Calculated properties

Formula & Space group & System & Functional & Remark & Result & measured \\
\hline
lithium cyanide & Pnma, no. 62 & - & r2SCAN+rVV10 & - & average volume per atom 15.5 Å3/atom & volume 17.69 Å³/atom (diffraction) \\
silicon ditelluride & Fdd2, no. 43 & - & r2SCAN+rVV10 & - & net magnetic moment μ 0.00 μB per atom & - \\
Hg5Ni2Sc4 & P2/m, no. 10 & - & r²SCAN & - & average volume per atom 19.6 Å3/atom & - \\
BeCu2GeS4 & I-42m, no. 121 & - & r²SCAN & - & E_f -0.60 eV/atom & - \\
Ga3Ti5 & P63/mcm, no. 193 & - & r2SCAN+rVV10 & - & density 5.71 g/cc; energy above the lowest-energy combination of other phases 27 meV/atom; E_coh per atom 4.70 eV/atom; electronic DOS g(EF) 0.48 per eV per atom & - \\
antimony(III) azide & P-1, no. 2 & (2-11) surface & r2SCAN+rVV10 & - & surface energy per unit area 0.23 J m⁻² & - \\
moganite (silicon dioxide) & - & vanadium-on-Si substitution & r2SCAN, against HSE06's band edges & - & donor CTL below the CB minimum 4.43 eV; EA − EV 5.24 eV; depth of the defect's deepest level from the nearer band edge 3.35 eV; defect emission peak energy 3.33 eV; classical carrier capture barrier ΔEb 2.52 eV & - \\
Ga2In3Co2Hf4 & P2/m, no. 10 & (10-1) surface & r²SCAN & - & electron work function 4.69 eV & - \\
CrAg24Sb7O32 & P1, no. 1 & - & r²SCAN & the magnetic order is undecided & highest magnetic moment on any atom 1.01 μ_B; magnetization 0.01 T; energy of the lowest non-ferromagnetic order relative to the ferromagnetic state 0.0 meV per magnetic atom & - \\
palladium monoselenide & P42/mbc, no. 135 & - & G0W0 with spin-orbit coupling & - & calculated energy band gap 0.67 eV & PdSe (B34, P42/m): band gap 0.2 eV (polycrystal, thermal gap, n-type) \\
Zr3Ca2O8 & C2/m, no. 12 & neutral vacant Zr site, μ_Zr at the Zr-rich limit & r²SCAN & - & E_f 14.57 eV & - \\
Sn2Be2As3P & C2, no. 5 & - & G₀W₀@r2SCAN & - & calculated QP gap at the G0W0 level 1.53 eV & - \\
RuMgO4 & P2/c, no. 13 & Mg self-interstitial & r²SCAN & - & volume change on inserting one Mg atom 9.8 Å^3; ΔM_tot of the cell on adding one Mg atom 0.11 μ_B & - \\
MgSr & Pm-3m, no. 221 & - & r2SCAN+rVV10 & - & bulk modulus K 21 GPa & - \\
AlSr2Li6 & C2/m, no. 12 & - & r2SCAN+rVV10 & - & average volume per atom 26.1 Å3/atom & - \\
LuCl3 & P63/mmc & - & r2SCAN+rVV10 & - & calculated energy band gap 3.82 eV & - \\
WNa4O5 & P-1, no. 2 & - & r²SCAN & - & average volume per atom 11.8 Å3/atom & - \\
AlAgP2S6 & C2, no. 5 & - & r2SCAN+rVV10 & - & average volume per atom 20.3 Å3/atom & - \\
TiCo4Be3 & P4/mmm & (113) surface, no spin & r²SCAN & - & surface energy per unit area 3.05 J m⁻² & - \\
Ti3SbH & Pm-3m, no. 221 & (111) surface & r²SCAN & - & surface energy per unit area 1.31 J m⁻² & - \\
NbFeSb & F-43m & - & r2SCAN+rVV10 & - & average volume per atom 17.2 Å3/atom & - \\
Ga8Cu4Pr & I4/mmm, no. 139 & - & r²SCAN & - & density 7.80 g/cc; energy above the lowest-energy combination of other phases 61 meV/atom; electronic DOS g(EF) 0.30 per eV per atom & - \\
diindium triselenide & P-3m1, no. 164 & - & r2SCAN+rVV10 & - & layer exfoliation energy 18.1 meV/Å²; monolayer ionization potential 6.553 eV; isolated-layer net areal moment density m/A 0 μB per nm²; calculated monolayer Eg,dir − Eg 0.23 eV; calculated Eg(monolayer) − Eg(bulk) 0.52 eV & - \\
Pd5B & P21/c & (100) surface & r²SCAN & - & surface energy per unit area 1.72 J m⁻² & - \\